We ran GGA-PBE on orthorhombic NbSi4Ti2V (space group Pmmm, #47) (-3% biaxial strain in the (001) plane) and found that its V/N is 14 Å³/atom.
When SrBi2Ta2O9 (space group I4/mmm) (at 2 GPa) is calculated with GGA-PBEsol, the V/N is 13 Å³/atom. As measured, SrBi2Ta2O9 (I4/mmm) at ambient pressure has a volume of 13.85 Å³/atom (diffraction).
When Cr2MoO9 (space group P4/mmm) (at 10 GPa) is calculated with GGA-PBEsol, the V/N is 12 Å³/atom.
We ran GGA-PBE on TaNbO5 (space group I4mm) and found that its V/N is 19 Å³/atom.
We ran r²SCAN on cubic O6Sr2TiZr (space group Fm-3m, #225) (+2% biaxial strain in the (111) plane) and found that its V/N is 13 Å³/atom.
We ran r²SCAN on TaRuSi (space group Ima2) (+2% biaxial strain in the (001) plane) and found that its V/N is 15 Å³/atom.
We ran PET-OMat-S (machine-learned potential) on ZrTiO4 (space group Pmn21) and found that its V/N is 12 Å³/atom.
We ran PBE+D3(BJ) on InGa3Se4 (space group P3m1) and found that its V/N is 26 Å³/atom.
When NaInB2C2 (space group P-3m1) is calculated with GGA-PBEsol, the V/N is 11 Å³/atom.
When ZrSiCSn (space group Pmn21) is calculated with MACE-MPA-0 (machine-learned potential), the V/N is 17 Å³/atom.
When α-magnesium metal (+3% biaxial strain in the (10-10) plane) is calculated with GGA-PBE, the V/N is 24 Å³/atom. In experiments on unstrained Mg (P63/mmc), the volume is 23.79 Å³/atom (diffraction).
When AuAgPdSn (space group P3m1) is calculated with GGA-PBEsol, the V/N is 20 Å³/atom.
We ran PBE+D3 on tetragonal O2PbSn (space group P4mm, #99) (+2% uniaxial strain along [001]) and found that its V/N is 20 Å³/atom.
When CsCl-type MgPd (space group Pm-3m) is calculated with SevenNet-l3i5 (machine-learned potential), the V/N is 16 Å³/atom. In experiments on MgPd (Pm-3m), the volume is 15.19 Å³/atom (diffraction).
When Co3Cu (space group I4/mmm) (+1.6% biaxial strain in the (110) plane) is calculated with MEAM (force field), the V/N is 12 Å³/atom.
When CuAuZn2Ge2 (space group R3m) is calculated with GGA-PBEsol, the V/N is 17 Å³/atom.